Co2 Fe2 Ni7 Pt1 (Pmm2), under biaxial strain of +1.5% in the (001) plane by EAM (force field) -> energy relative to the unstrained cell 1.872 meV/atom, mean in-plane stress, positive in tension 1.629 GPa
Mg1 O2 Pb1 (Amm2), -1.5% biaxial strain parallel to (010), zero out-of-plane strain by DFT (PBEsol) -> electron effective mass 0.40 electron masses
NbWSe4, sheet by GFN1-xTB (tight binding) -> density of states within about 0.2 eV of the Fermi level 0.680 states/eV per atom
Mo4 S5 Se3 (Pm), ordered Pm structure with 55% unlike-atom pairs by PBE+D3(BJ) -> volume 18 Å³ per atom
Co2 Cu4 Pt1 Ru1 (P4mm) by SevenNet-0 (machine-learned potential) -> lowest optical phonon at the zone centre (negative if imaginary) 45.30 cm⁻¹
O4 Ti1 V1 (Cmmm), uniaxial strain ∥ [001]: -2% by DFT (PBE) -> magnetic moment 0.2 μB per atom
NaAg2VF6 (P21/c) by PBE+U -> lattice constant a 5.794 Å, lattice constant b 5.868 Å, lattice constant c 10.14 Å, β of the conventional cell 124.4 °
PtSi (platinum silicide) (P6$_3$/mmc) by r2SCAN meta-GGA -> formation energy -0.6 eV per atom; vs experiment: PtSi (Pnma): formation enthalpy = -120 kJ/mol (298.15 K)
GeS (germanium monosulfide) (R3m), under biaxial strain of -0.75% in the (0001) plane by AM05 -> volume 20 Å³ per atom; vs experiment: unstrained GeS (Pnma): volume = 20.48 Å³/atom (diffraction)
O7 Sc2 Si1 Zr1 (Cmc2$_1$) by DFT-LDA (remark: doubtful: it includes the strain energy of another functional's geometry) -> formation energy -3.5 eV per atom
TiSiO$_4$ (titanium orthosilicate) (Cmmm), under biaxial strain of -2.25% in the (010) plane by DFT (PBE) -> volume 9 Å³ per atom
Be2 Cl1 N2 Y1 (P$\bar{6}$m2), under biaxial strain of -0.8% in the (0001) plane by GW (G₀W₀@PBE) -> computed smallest direct gap 3.277 eV